Calculated properties

Crystal	Space group	System	Functional	Remark	Calculated smallest valence-to-conduction band gap at the same k-point [eV]	observed
B1 lead(II) telluride	-	P = 2 GPa	RPBE	-	0.816	PbTe (rocksalt, Fm-3m) at ambient pressure: smallest direct gap 0.32 eV (300 K, direct)
AgInSeS	I212121	-1% biaxial strain in the (010) plane	HSE06@PBE	-	1.053	-
CdZnSSe	P3m1	-	PBE0	-	2.512	Cd0.5Zn0.5S0.5Se0.5 (wurtzite, P63mc): band gap 2.45 eV (film, 300 K, optical transmission)
Lu₂YSc₃O₉	P3m1	(0001) biaxial strain, ε = +1.5%	PBEsol	-	3.736	-
YSc₂InN₄	P2/m	sheared by +4.5% between the [100] and [010] axes	HSE06	-	1.786	-
Cs₂TeSe₂	Cmc2₁	+1.6% [010] uniaxial strain	r²SCAN0	-	2.442	-
α-aluminium oxide	-	-3.6% biaxial strain in (0001), no Poisson relaxation	GW (G0W0@PBE)	-	9.628	unstrained Al2O3 (R-3c): band gap 9.57 eV (at an unstated temperature, by vacuum ultraviolet spectroscopy)
fluorite cadmium(II) fluoride	Fm-3m	-	GW (G0W0@PBE)	-	6.356	smallest direct gap 8.7 eV
ordered Zr₀.₅Ti₀.₅O₂	Cmmm	-	HSE06	-	3.778	Zr0.5Ti0.5O2 (alloy, Pbcn): band gap 3.65 eV (diffuse reflectance at room temperature)
wurtzite aluminum antimonide	P6₃mc	-	AM05	-	0.995	AlSb (F-43m): smallest direct gap 2.22 eV (300 K)
ScBN₂	Cm	-	PBEsol0	-	2.394	-
ordered In₀.₅Ga₀.₅Se	P-3m1	(0001) biaxial strain, ε = +1.2%	LDA	doubtful: the gap is so narrow that the bands may be crossed or inverted	0.134	-
La2ScGaO6	P4/mmm	-	PBEsol	-	2.841	-
Mn2PCl	R-3m	at 6 GPa	PBE	-	0.692	-
zinc-blende hafnium monocarbide	F-43m	under uniaxial strain of +3% in the [001] direction, other dimensions fixed	HSE06@PBE	-	1.020	-
YbPbTe₂	R-3m	in the EuPbTe₂ lattice	PBE	4f levels left out	1.381	-
cubic barium titanium oxide	-	(111) biaxial strain, ε = +2%	PBE	-	1.688	unstrained BaTiO3 (Pm-3m): band gap 3.41 eV (thermal gap from high-temperature equilibrium conductivity (above 600 C), conductivity minimum vs PO2)
Cu₂GaAlO₄	P2/m	P = 10 GPa	GW (G0W0@PBE)	-	2.698	-
BaSrZr₂O₆	Amm2	-	LDA (VWN)	-	3.475	-
GaIn2N3	P-3m1	on the lattice of AlIn2N3	PBE0@PBE	-	2.242	-
WMo₃S₄Se₄	Pm	(001) biaxial strain, ε = -1%	rev-vdW-DF2	-	1.033	-
tungsten disulphide (WS₂)	-	free-standing 2D crystal	GFN1-xTB (tight binding)	-	2.160	-
K₂BiNbO₆	Fm-3m	-	HSE06@PBE	-	2.199	-
Sr₄As₂O	I4/mmm	under uniaxial strain of +3% in the [110] direction, other dimensions fixed	GLLB-SC	-	2.872	-